Compound	Space group	Case	Theory	Remark	Result	experiment
cubic IrBe2Al	F-43m	-	DFT-r2SCAN	-	cell volume per atom 11.5 Å^3/atom	-
rhombohedral CaZnP2	R-3m	-	DFT-r2SCAN	-	calculated band-gap energy 0.00 eV	-
monoclinic Tm(OH)2Cl	P21/m	-	DFT-HSE06	4f levels left out	calculated smallest direct gap 6.25 eV	-
hexagonal RaPdHg	P63/mmc	-	PBEsol with the coupling to phonons	-	electronic specific heat coefficient γ 3.16 mJ/(mol K²)	-
insizwaite (PtBi2)	-	-	r2SCAN+rVV10	-	magnetic moment per atom 0.00 μB/atom	-
triclinic Sc2Zr3S7	P-1	-	r2SCAN, from the optical spectrum	-	Drude plasma energy ħω_p 3.72 eV	-
orthorhombic ordered Cs0.5Li0.5N3	Cmcm	-	DFT-HSE06	-	calculated smallest direct gap 5.07 eV	-
rhombohedral Hg3SnF6	R-3	-	r2SCAN with independent particles and HSE06's gap, at 589 nm	-	Δn at 589 nm (for hν < direct Eg) 0.992; n at 589 nm (for ħω < direct Eg) 2.20	-
cubic La4AgCd3	Im-3m	-	DFT-r2SCAN	-	enthalpy of formation -0.33 eV/atom	-
trigonal PbBi4Te7	P-3m1	-	rev-vdW-DF2	-	cell volume per atom 34.8 Å^3/atom	-
monoclinic NaSbP2Se6	P21	-	r2SCAN+rVV10	-	magnetic moment per atom 0.00 μB/atom	-
orthorhombic Na2(NO3)Cl	Pnma	-	r2SCAN+rVV10	-	magnetic moment per atom 0.00 μB/atom	-
orthorhombic KHgCl	Cmcm	wavelength: 633, thickness: 10	r2SCAN, from the optical spectrum	-	Drude plasma energy ħω_p 1.90 eV	-
Na2TiSe3	C2/m	-	r2SCAN, on the structure from r2SCAN+rVV10, of the electrons alone	-	refractive index from the r2SCAN meta-GGA 3.026; r2SCAN birefringence 0.839	-
hexagonal Zr6RuSb2	P-62m	-	DFT-r2SCAN	-	phonon-limited resistivity at 300 K along the most conductive direction (r2SCAN) 61.17 uOhm cm; ratio of the largest to the smallest principal resistivity calculated with r2SCAN 4.06; Ziman resistivity ρe-ph at T = 77 K (r²SCAN) 23.70 uOhm cm; r2SCAN relative temperature coefficient of the electron-phonon resistivity, d(ln ρ)/dT, at 300 K 0.349 % per K; τ_Drude (300 K, r2SCAN) 4.5 fs; plasma energy ħω_p (r2SCAN) 2.99 eV	-
triclinic FeIn2GaSe4	P1	-	r2SCAN+rVV10	-	electron density-of-states effective mass 6.53 m_0; smallest principal value of the conduction-band effective mass tensor 1.45 m_0; effective electron mass mn* in the direction of largest mass 7.02 m_0; energy of the next band above the CBM at the same k-point, relative to the CBM 0.20 eV; m*_DOS,h 1.09 m_0; mh* along the lightest direction 0.50 m_0	-
orthorhombic PtGe	-	-	DFT-r2SCAN	-	solar-weighted absorptance of a planar surface 46 %; Q_LSP (−ε′/ε″) at 800 nm 0.00; reflectivity at 800 nm 49 %; visible light transmittance of a film 10 nm thick 21 %; reflectance difference between polarizations at 800 nm 11 points; median-to-maximum ratio of the plasma frequencies along the three principal axes 0.88	-
Li2ThSb2	P-3m1	temperature: 600, carriers: holes, doping: 19	DFT-r2SCAN	-	relative contribution of polar optical phonons to hole scattering in the pure crystal at 600 K 93 %; AMSET electrical conductivity at 600 K for a hole concentration of 10¹⁹ cm⁻³ 45 S/cm; deformation potential E_def of the valence band 2.2 eV; high-frequency dielectric constant used as input to AMSET 12.0	-
Fe2P-type Pd2Ge	-	-	DFT-r2SCAN	-	solar-weighted absorptance of a planar surface 43 %; Q_LSP (−ε′/ε″) at 633 nm 0.00; reflectivity at 633 nm 54 %; visible light transmittance of a film 10 nm thick 18 %; reflectance difference between polarizations at 633 nm 1 points; median-to-maximum ratio of the plasma frequencies along the three principal axes 0.83	-
cubic MgAgAs	F-43m	-	DFT-HSE06	-	cell volume per atom 20.8 Å^3/atom	volume = 20.25 Å³/atom (diffraction)
monoclinic ordered GeAs0.75P1.25	Cm	-	r2SCAN+rVV10	-	electron effective mass 0.44 m_0	-
tetragonal Zr3GeO8	I-42m	-	DFT-r2SCAN	-	magnetic moment per atom 0.00 μB/atom	-
cubic CoRuAl2	Fm-3m	-	DFT-PBE	-	magnetic moment per atom 0.00 μB/atom	-
hexagonal Sr2PdTiO6	P63/mmc	-	DFT-r2SCAN	-	electronic contribution to the dielectric constant 6.15; lowest optic-mode frequency ω_opt,min -108 1/cm; ω_max(Γ) with LO–TO splitting 841 1/cm; largest principal refractive index 2.62; maximum principal value of the titanium Born effective charge tensor 8.18 e	-
cubic LiPdSb	F-43m	-	linear response in PBEsol	-	total EPC strength 0.53	-
tetragonal CsNa2BP2	I4/mmm	-	DD-RSH-CAM with spin-orbit coupling	-	calculated DD-RSH-CAM Eg(min. direct) − Eg(fundamental) 0.09 eV	-
Ca4BiO(BO3)3	Cm	-	DFT-r2SCAN	-	calculated band-gap energy 3.49 eV	-
tetragonal NaI3O8	P-421m	-	DFT-r2SCAN	-	magnetic moment per atom 0.00 μB/atom	-
monoclinic Li6NiCo2O6F3	P21/c	-	r2SCAN+U	-	enthalpy of formation -2.15 eV/atom	-
cubic ThRu3C	Pm-3m	-	DFT-r2SCAN	-	⟨ε2^inter⟩ (λ = 800–2500 nm) 23.8; average 700–1350 nm optical absorption per particle volume for a small spherical nanoparticle in water 6.4 μm² per μm³; average 400–700 nm optical absorption per particle volume for a small spherical nanoparticle in water 8.9 μm² per μm³	-
monoclinic K2NaVO4	P21/m	-	DFT-r2SCAN	-	magnetic moment per atom 0.00 μB/atom	-
cubic Rb2NaTlF6	Fm-3m	-	HSE06, on the structure from r2SCAN, of the electrons alone, at long wavelengths	-	HSE06 refractive index 1.458; optical birefringence from the HSE06 hybrid functional 0.000	-